DFT results

AM05 predicts that Cr3B4 [Immm] has a volume of 7.8 Å³ per atom. When it is measured, the volume is 8.20 Å³/atom (diffraction).
SCAN gives vanadium(III) oxychloride [Pmmn, orthorhombic] a lattice constant a of 3.304 Å, a lattice constant b of 3.748 Å and a lattice constant c of 8.084 Å. Experimentally, VOCl (Pmmn) has a = 3.295 Å (powder X-ray Rietveld refinement, on the paper's own axes).
r2SCAN gives gadolinium cuprate [I4/mmm, tetragonal] (remark: in its own antiferromagnetic order) a magnetic moment of 0.00 μB per atom.
revPBE+D3 gives alpha-vanadium pentoxide a formation energy of -2.09 eV per atom. When it is measured, the formation enthalpy is -1551 kJ/mol (orthorhombic, 298 K).
r2SCAN gives Pd2MnSn [Fm-3m] a formation energy of -0.53 eV per atom.
LDA gives In2Li2GeS6 [Cc, monoclinic] a lattice constant a of 12.000 Å, a lattice constant b of 6.955 Å, a lattice constant c of 11.978 Å and a cell angle β of 110.66 degrees. Measurements on it find a = 12.165, b = 7.084, c = 12.131 Å (single crystal, 296 K, single-crystal diffraction, on the paper's own axes).
r²SCAN+rVV10 gives Co2MnSn [Fm-3m] a spin moment of Co of 1.06 μB and a spin moment of Mn of 3.38 μB. Experiment gives it an ordered moment of 0.75 μB (L2_1, for Co) and an ordered moment of 4 μB (L2_1, for Mn).
HSE06 gives CsCu2I3 [Cmcm] a calculated least direct gap of 3.47 eV.
RPBE gives ThCr2Si2-type BaPd2As2 [I4/mmm] a formation energy of -0.70 eV per atom.
MS2 predicts that rhombohedral boron carbide has a bulk modulus of 242 GPa. Measurements on B4C (R-3m) find a bulk modulus of 254 GPa (rhombohedral, 298 K).
LAK gives ferberite (FeWO4) [P2/c] a volume of 11.4 Å³ per atom. Experiment gives FeWO4 (P2/c) a volume of 11.66 Å³/atom (diffraction).
OFR2 predicts that full-Heusler MnRh2Ge has a volume of 13.5 Å³ per atom.